Calculated properties

Q: What does DFT-LDA give for Sc2CdSe4 [P-42m, #111]?
A: The volume is 27.1 Å³/atom.

Q: What does DFT (PBEsol) give for CdAg3 [P6_3/mmc, #194] (remark: doubtful)?
A: The density of states within about 0.2 eV of the Fermi level is 0.245 states/eV per atom.

Q: What does DFT (PBEsol) give for Sn3Li4GeN4O4 [P1, #1]?
A: The density is 4.810 g/cm³, the mean distance to the nearest neighbour is 1.908 Å, the lattice constant a is 5.251 Å, the lattice constant b is 5.680 Å, the lattice constant c is 6.674 Å and the mean distance from Sn to its 4 nearest neighbours is 2.039 Å.

Q: What does revPBE give for the (11-20) surface of NaNbO2 [P63/mmc] (4.5 Å film)?
A: The ionization energy is 2.02 eV.

Task: estimate the DFT (PBE) result for zinc-blende SiGe [F-43m].
Answer: density 3.808 g/cm³, mean distance to the nearest neighbour 2.425 Å, mean distance from Si to its 4 nearest neighbours 2.425 Å and mean distance from Ge to its 4 nearest neighbours 2.425 Å

Task: estimate the optB88-vdW result for W2MoN3 [Amm2] (under +1% of biaxial strain in the (001) plane ({10-10} on the underlying hexagonal axes)).
Answer: density of states within about 0.4 eV of the Fermi level 0.546 states/eV per atom

Q: What does MACE-MPA-0+D3(BJ) (machine-learned potential) give for a neutral vacant arsenic site (Vac_{As}) in cristobalite-type boron arsenate [I-4, #82] (30-atom simulation cell, with respect to the elemental phases)?
A: The defect formation energy is 8.14 eV.

Q: What does PBE+D3 give for a 2D form of gamma-HAlO2 [Cmc2_1, #36] (layer count 1)?
A: The electron affinity is 1.13 eV.

Q: What does PBE+D3(BJ) give for a 2D form of MoSSe [P-3m1, #164] (4-layer)?
A: The ionization energy is 5.30 eV.

Task: estimate the rev-vdW-DF2 result for Te7Se5 [P1] (remark: doubtful: it includes the strain energy of another functional's geometry).
Answer: energy of mixing from Te and Se in the P3121 structure 1.752 meV/atom

In experiments on undoped BP (F-43m), the band gap is 2.0 eV (300 K).
Task: estimate the DFT-LDA result for a carbon atom occupying a phosphorus lattice site (C_{P}) in boron phosphide [R3m, #160] (1 out of 25).
Answer: calculated widest gap near the Fermi level 0.813 eV and calculated gap between filled and empty levels 0.000 eV

Task: estimate the RPBE result for a neutral O interstitial in Ge3Si3N8 [R3] (28-atom cell, from the pure elements) (remark: doubtful: it includes the strain energy of another functional's geometry).
Answer: defect formation energy 1.23 eV

Q: What does DFT (PBE) give for a substitutional aluminum dopant (Al_{Ge}) (site 2 of 2) in ST12 germanium (1 out of 24)?
A: The lattice constant a is 6.069 Å, the lattice constant c is 6.938 Å, the mean distance from the doped site to its 4 nearest neighbours is 2.545 Å and the change in volume per atom is -0.720 %.

Q: What does PBE+D3(BJ) give for ZrHf2S3Se3 [P3m1, #156]?
A: The lattice constant a is 3.672 Å and the lattice constant c is 17.70 Å.

Q: What does DFT-LDA give for RhNiPb4 [I422]?
A: The density of states within about 0.4 eV of the Fermi level is 0.568 states/eV per atom.

Q: What does SCAN give for ZnNiCo3La [P-6m2, #187]?
A: The net moment is 0.67 μB/atom.

Q: What does DFT-LDA give for a (0001) slab of PbTi3 (thickness ≈ 10 Å)?
A: The calculated band gap is 0.00 eV.

Task: estimate the DFT (r2SCAN) result for the (11-20) surface plane of wurtzite mercury selenide [P6_3mc, #186] (8.9 Å thick film).
Answer: electron affinity 4.58 eV

Measurements on CdTe (F-43m) find a volume of 34.01 Å³/atom (diffraction).
Task: estimate the PET-OMat-S (machine-learned potential) result for wurtzite CdTe [P63mc].
Answer: volume 36.4 Å³/atom

Task: estimate the DFT (PBE) result for the (110) surface plane of SnRbCsBr6 [F-43m, #216] (3.9 Å thick film).
Answer: surface energy 0.08 J/m2

Q: What does DFT (PBEsol) give for NaRbS3 [Cmc2_1, #36]?
A: The transverse speed of sound in a polycrystal is 1.948 km/s and the elastic Debye temperature is 215.4 K.

Task: estimate the DFT (PBEsol) result for GaIn2Sc3N6 [C2/m, #12].
Answer: mean distance from In to its 6 nearest neighbours 2.294 Å and mean distance from Ga to its 6 nearest neighbours 2.204 Å

Q: What does HSE06@PBE give for the (010) surface plane of M'-yttrium tantalate [P2/c, #13] (11.1 Å thick film)?
A: The ionization energy is 8.77 eV.

Task: estimate the r2SCAN+D3(BJ) result for a 2D form of ordered In0.25Ga0.75Se [Cm, #8] (layer count 1).
Answer: cleavage energy 0.25 J/m2

Task: estimate the PBE+D3(BJ) result for a neutral S vacancy (site 5 of 5) in Sn4S5Se3 [P1] (24-atom cell, from the pure elements).
Answer: defect formation energy 1.70 eV

Task: estimate the DFT (PBEsol) result for the (100) surface plane of zirconium disulfide [Pca2_1, #29] (9.6 Å thick film).
Answer: electron affinity 3.06 eV

Task: estimate the hybrid DFT (HSE06) result for Ti2Br3Cl5 [P1].
Answer: calculated band gap 3.15 eV

Q: What does PBE+D3(BJ) give for a bismuth atom occupying a tungsten lattice site (Bi_{W}) (next to 6 S) in ordered WS1.5Se0.5 [P3m1, #156] (1 out of 8)?
A: The substitution energy is 5.75 eV.

Q: What does vdW-DF2 give for a 2D form of Sn3SSe5 (remark: doubtful)?
A: The electron affinity is 5.41 eV.

Q: What does MACE-MPA-0 (machine-learned potential) give for NbTaCN [R3m, #160]?
A: The volume is 11.2 Å³/atom.

Q: What does hybrid DFT (HSE06) give for the (11-20) surface plane of SnPbSSe [R3m, #160] (6.3 Å thick film)?
A: The ionization energy is 4.43 eV.

Task: estimate the HSE06@PBE result for a 2D form of orthorhombic silicon phosphide [Cmc2_1, #36] (layer count 1).
Answer: electron affinity 3.58 eV